* cubic perovskite rubidium cadmium trichloride, on the lattice of CsCdCl3: GW (G0W0@LDA) computed band gap 3.58 eV
* ordered Hg0.5Zn0.5F2 (No. 141): HSE06@PBE computed band gap 3.59 eV
* FeCoO4, freestanding sheet, +2% biaxial strain in its plane: DFT (PBEsol) computed band gap 0.00 eV
* SnGe3Si2N8 (Pm), +3% shear strain between [001] and [010]: HSE06@PBE computed band gap 3.39 eV
* RuCoSnAl (No. 99), +1% biaxial strain in the (001) plane: DFT (PBE) computed band gap 0.00 eV
* LiNbO3-type magnesium metasilicate, -2.4% biaxial strain in the (0001) plane: DFT (PBE) computed band gap 5.41 eV; vs lab value: unstrained MgSiO3 (enstatite, Pbca): band gap = 8.8 eV (300 K, normal-incidence specular reflectance)
* FeNiO2 (R-3m): DFT (PBEsol) computed band gap 0.00 eV
* Ni3Sn2Bi2 (No. 8), at 6 GPa: DFT (PBE) computed band gap 0.00 eV
* BaGa2H2 (No. 164): SCAN computed band gap 0.00 eV
* ordered In0.5Ga0.5N (No. 156), +2% biaxial strain in the (0001) plane, other dimensions held: HSE06@PBE computed band gap 1.19 eV; vs lab value: In0.5Ga0.5N (alloy, wurtzite, P63mc): band gap = 1.75 eV (film, 295 K, optical absorption)
* β-NaFeO2-type zinc germanium dinitride: HSE06@PBE computed band gap 3.26 eV; vs lab value: band gap = 3.2 eV (powder, diffuse reflectance at room temperature)
* AlAg3 (Pm-3m): DFT (PBEsol) computed band gap 0.00 eV
* GeBi4Te7 (No. 164), +1% biaxial strain in the (0001) plane: HSE06@PBE (remark: doubtful: the step to a band edge, which was taken from another method's bands, may not hold here) computed band gap 0.59 eV; vs lab value: unstrained GeBi4Te7 (P-3m1): band gap = 0.22 eV (0 K)
* SbB2As3 (No. 164): HSE06 hybrid DFT computed band gap 0.00 eV
* Al3GaO6 (R3): GW (G0W0@PBE) computed band gap 7.36 eV; vs lab value: Al3GaO6 (alloy, R-3c): band gap = 7.88 eV (film, XPS energy-loss onset)
* ReMoO5 (Cc): DFT-LDA computed band gap 0.00 eV